Fe₃Pt₂Pd(001) surface in P2/m (6.5 Å thick) was studied in PBEsol+SOC, where its magnetic moment equals 1.69 μB per atom.

Within r2SCAN+rVV10, the (110) surface of LiTiFePt in F-43m (8.3 Å film) (remark: doubtful) is found to have a magnetic moment of 0.37 μB per atom.

CoNi₄Cu₃(112̄0) surface in P3m1 (3.7 Å thick) was studied in DFT-PBEsol, where its magnetic moment equals 0.60 μB per atom.

Within DFT-PBEsol, MnPt₅Ni₆ in Cmmm is found to have a magnetic moment of 0.62 μB per atom.

MnIr₃(111) surface in Pm3̄m (6.5 Å thick) was studied in r2SCAN+rVV10, where its magnetic moment equals 0.82 μB per atom.

perovskite neodymium scandate(001) surface (11.1 Å thick) was studied in DFT-PBEsol, where its magnetic moment equals 0.60 μB per atom.

TiVCoAl in F4̄3m was studied in DFT-HSE06 (remark: doubtful), where its magnetic moment equals 0.75 μB per atom.

Within DFT-PBEsol, Np₂Rh₂In in P4/mbm is found to have a magnetic moment of 1.36 μB per atom.

Within DFT-HSE06, Eu₂BiSb₂ in Immm is found to have a magnetic moment of 2.75 μB per atom.

Within vdW-DF-cx, inverse Heusler Mn₂CoSb is found to have a magnetic moment of 1.00 μB per atom. In the lab, Mn2CoSb (F-43m) shows a saturation moment per atom of 0.98 μB (polycrystal, 5 K, SQUID).

Within BEEF-vdW, TiCo₅ in Cmmm (remark: doubtful) is found to have a magnetic moment of 0.96 μB per atom.

Within r2SCAN+rVV10, MnS5F in P1 (remark: doubtful: this method may have relaxed the cell to another structure than the given one) is found to have a magnetic moment of 0.68 μB per atom.

Fe₄Pt₃Pd₂ in C2/m was studied in DFT-HSE06, where its magnetic moment equals 1.65 μB per atom.

Within DFT (LDA), Mn₂CoSn(110) surface in F4̄3m (4.2 Å thick) is found to have a magnetic moment of 2.04 μB per atom.

ZrCoPt₂(100) surface in I4/mmm (5.8 Å thick) was studied in r2SCAN+rVV10, where its magnetic moment equals 0.38 μB per atom.

Within DFT (LDA), PtNi₃(101̄0) surface in R3̄m (6.8 Å thick) is found to have a magnetic moment of 0.60 μB per atom.

RhNi₃ in Pmmn was studied in DFT-HSE06, where its magnetic moment equals 0.92 μB per atom.

CsVS₂ in C2/c was studied in DFT-PBEsol, where its magnetic moment equals 0.11 μB per atom.

Within DFT-r2SCAN, the (100) facet of SmOBr (samarium oxybromide) in P4/nmm (3.9 Å thick) is found to have a magnetic moment of 1.67 μB per atom.

Within r2SCAN+D3(BJ), an atomically thin sheet of TaV₃Te₈ in R3̄m (2-layer slab) is found to have a magnetic moment of 0.39 μB per atom.

Within DFT-HSE06, Zr₂MnRh(110) surface in P4/mmm (11.3 Å thick) (remark: doubtful: the run may have ended in a false, metastable or unconverged electronic or spin state) is found to have a magnetic moment of 0.28 μB per atom.

Within DFT-HSE06, the (101) surface of Zr5Fe4Rh in P4/mmm (6.2 Å film) is found to have a magnetic moment of 0.56 μB per atom.

Within optB88-vdW, InMnI₃(001) surface in C2/m (10.6 Å thick) (remark: not the ground state) is found to have a magnetic moment of 1.00 μB per atom.

ScTiCo₂(110) surface in P4/mmm (4.2 Å thick) was studied in PBEsol+SOC, where its magnetic moment equals 0.00 μB per atom.